* La3Co2 in R-3: PBEsol electronic density of states near the Fermi level (within about 0.4 eV) 1.012 states/eV per atom
* ReMoSe$_4$ in P-6m2: PBEsol (remark: doubtful: it includes the strain energy of another functional's geometry) formation energy -0.37 eV atom⁻¹
* La2GeBr2, sheet, +1.6% biaxial strain in its plane: TPSS VBM depth below vacuum 4.71 eV
* BiTaNa$_2$O$_6$ in Fm-3m, pressurized to 12 GPa: PBEsol volume per atom 12.3 Å^3/atom
* W2Mo2SSe7 in Cm, +1.5% biaxial strain in the (100) plane, other dimensions held: PBE+D3(BJ) (remark: doubtful) electron effective mass 0.55 m0
* TaMoCuAl5 in P4/mmm, #123, biaxially strained by -2% in the (001) plane: r²SCAN volume per atom 14.5 Å^3/atom
* Mo$_2$WNb in Cmm2, under uniaxial strain of +3% in the [100] direction: r²SCAN electronic density of states near the Fermi level (within about 0.2 eV) 0.469 states/eV per atom, mean Fermi speed 6.974 10⁵ m/s
* Ge$_2$VSbTe$_5$ in P3m1: SCAN calculated band-gap energy 0.00 eV
* Ga$_5$In$_3$Te$_3$Se$_5$ in P3m1, biaxially strained by +0.8% in the (11-20) plane: PBE+D3(BJ) relative change in the (11-20) interplanar spacing -0.398 %
* WMo3N4 in P-3m1: PET-MAD-S 1.6 (machine-learned potential) lowest q = 0 optical phonon frequency ν$_{opt}$ (minus sign if imaginary) 96.32 cm⁻¹
* SnSi2Ge3 in P3m1, +1% biaxial strain in the (0001) plane: PBE calculated band-gap energy 0.00 eV
* Ta$_2$LiNaO$_6$ in P4/mmm: r²SCAN (remark: doubtful) electron effective mass 0.42 m0
* CdZn3O4 in Cm, at 4 GPa: PBE volume per atom 13.1 Å^3/atom
* C in Fd-3m, +3.6% biaxial strain in the (001) plane: vdW-DF-cx energy relative to the unstrained structure 47.77 meV/atom, mean in-plane stress σ$_∥$ (positive = tensile) 36.24 GPa
* silicon carbide (SiC) in Pmma, pressurized to 2 GPa: PBE electronic density of states near the Fermi level (within about 0.2 eV) 0.190 states/eV per atom, mean Fermi speed 8.254 10⁵ m/s
* yttrium indium oxide (YInO$_3$) in R32: PBEsol calculated band-gap energy 2.60 eV [measured: YInO3 (P63cm): band gap = 3.8 eV (powder, diffuse reflectance edge)]
* SnGe$_3$Si$_8$ in P3m1, under uniaxial strain of -2% in the [0001] direction: PBE unit-cell parameter a 3.993 angstrom, cell length c 19.16 angstrom, mass per unit volume 3.524 g/cm³, ⟨d$_{NN}$⟩ 2.390 angstrom, shortest bond length from Sn to its first coordination sphere 2.510 angstrom, longest Sn bond length in the first coordination shell 2.577 angstrom
* Fe2OTe, sheet: PBEsol (remark: doubtful: the cells may differ in a second way, such as a distortion that only some of them made, so their differences needn't come from the stated change) total magnetic moment per atom 1.42 Bohr magnetons per atom
* lithium (Li) in Fm-3m: AM05 electronic density of states near the Fermi level (within about 0.2 eV) 0.494 states/eV per atom, mean Fermi speed 7.987 10⁵ m/s, modulus of rigidity (Hill average) 5.72 GPa, Hill-averaged Young's modulus 14.88 GPa, elastic modulus C$_{11}$ 14.40 GPa, elastic modulus C$_{12}$ 11.37 GPa [measured: Li (Im-3m): Young's modulus = 11.47 GPa; Li (β (bcc, A2), Im-3m): shear modulus = 4.2 GPa]
* sodium iron arsenide (NaFeAs) in P4/nmm: WC (remark: doubtful) volume per atom 17.2 Å^3/atom
* zinc-blende Si$_{0.5}$Ge$_{0.5}$ in F-43m, applied [110]–[001] shear of +3.38%: revPBE energy relative to the unstrained structure 5.301 meV/atom, shear stress τ 2.261 GPa
* TiNbSr$_2$O$_6$ in I4/m: PBEsol formation energy -3.14 eV atom⁻¹
* VTaS$_5$ in I4mm, pressurized to 4 GPa: vdW-DF-C09 (remark: doubtful: it relaxed to a cell whose proportions differ from the given one's by over 8%) electronic density of states near the Fermi level (within about 0.2 eV) 0.522 states/eV per atom
* BaSrRu2O6 in Imm2: PBE unit-cell parameter a 5.663 angstrom, b 7.997 angstrom, cell length c 5.704 angstrom, mass per unit volume 6.726 g/cm³, ⟨d$_{NN}$⟩ 2.132 angstrom, shortest bond length from O to its first coordination sphere 2.010 angstrom